Within PBE+D3(BJ), 2H-SnS2 is found to have a calculated band gap Eg of 1.23 eV. When it is measured, the band gap is 2.1 eV (berndtite).
The (001) surface of alpha-cristobalite SiO2 in P41212 (5.3 Å film) was studied in DFT (LDA), where its calculated band gap Eg equals 3.28 eV. Measurements on SiO2 (P3221) find an optical gap of 8.5 eV (the onset of absorption, not the exciton's peak, at 80 K, by optical absorption, on a single crystal).
Cd2PbS3 in Imm2 was studied in HSE06@PBE, where its calculated band gap Eg equals 2.41 eV.
Within rev-vdW-DF2, the (0001) β-Si3N4 surface (7.3 Å film) is found to have a calculated band gap Eg of 1.94 eV. Experimentally, bulk Si3N4 (amorphous) has a band gap of 5.0 eV (298 K).
Within vdW-DF-C09, the (010) TiTaO4 surface in Cmmm (3.4 Å film) (remark: doubtful: the gap is so narrow that the bands may be crossed or inverted) is found to have a calculated band gap Eg of 0.12 eV.
Within DFT (PBEsol), the (010) BiPb surface in P21/m (9.0 Å film) is found to have a calculated band gap Eg of 0.00 eV.
ilmenite-type TaLiO3 was studied in hybrid DFT (HSE06), where its calculated band gap Eg equals 6.00 eV. In experiments on TaLiO3 (R3c), the band gap is 4.7 eV.
Within hybrid DFT (HSE06), ordered PtS0.75Se0.75Te0.5 in Pm is found to have a calculated band gap Eg of 0.00 eV.
Within TPSS, LaLuO3 in P21/m is found to have a calculated band gap Eg of 4.01 eV. Experimentally, LaLuO3 (Pnma) has an optical gap of 5.6 eV (at an unstated temperature, on a single crystal).
the (001) orthorhombic NiGe surface (8.5 Å film) was studied in WC, where its calculated band gap Eg equals 0.00 eV.
Within r²SCANh, SnZrS4 in P2/m is found to have a calculated band gap Eg of 0.51 eV.
Within hybrid DFT (HSE06), a freestanding sheet of ordered GaTe0.125Se0.375S0.5 is found to have a calculated band gap Eg of 2.82 eV.